Simulation summary

- InBr in No. 63: QSGW with the vertex vertex-corrected QSGW band gap 1.99 eV, lowest direct QP bandgap (QSGW incl. vertex correction) 2.42 eV [experiment: band gap 2.13 eV (single crystal, 2 K, wavelength-modulated absorption), smallest direct gap 2.33 eV (2 K, polarised reflection)]
- CaAlSiH in P3m1: QSGW with the vertex vertex-corrected QSGW band gap 1.18 eV, lowest direct QP bandgap (QSGW incl. vertex correction) 1.80 eV
- Li5PO in No. 12: QSGW with the vertex vertex-corrected QSGW band gap 3.16 eV, lowest direct QP bandgap (QSGW incl. vertex correction) 3.47 eV
- LiYS2 in No. 166: QSGW with the vertex vertex-corrected QSGW band gap 3.57 eV, lowest direct QP bandgap (QSGW incl. vertex correction) 4.69 eV